Computed values

r2SCAN meta-GGA predicts that double perovskite Ca2GdTaO6 has a density of 6.43 g/cm³, an energy above competing phases of 15 meV/atom and a cohesive energy of 6.73 eV/atom.

r2SCAN+rVV10 gives ScSbS3 [Pnma] a shear modulus of 24 GPa and a Young's modulus of 59 GPa.

HSE06 hybrid DFT gives Ba2WO5 [P1] a calculated band gap of 4.40 eV. When Ba2WO5 (Pnma) is measured, the band gap is 3.9 eV (powder, UV-vis diffuse reflectance).

the RPA on the bulk modulus (on r2SCAN's orbitals) predicts that RbMg4Sn3 [P4/mmm] has a bulk modulus by the RPA of 39.1 GPa.

r2SCAN+rVV10 predicts that Rb2Na4Co2O5 [P4_2/mnm] has a bulk modulus of 50 GPa.

r2SCAN meta-GGA gives Ti3TaIn2N2 [P3m1] a volume of 14.5 Å³ per atom.

HSE06 hybrid DFT gives Fe15O16 [P1] a density of 5.65 g/cm³ and an energy above competing phases of 38 meV/atom.

a photovoltaic cell's simulation (drift-diffusion, with HSE06's gap and AMSET on r2SCAN's bands) gives Ag2ZnGeTe4 [I-4] a cell efficiency in sunlight of 5.48 %, a fill factor in sunlight of 56 %, a short-circuit current per watt in sunlight of 418 mA/W and an open-circuit voltage in sunlight of 0.24 V.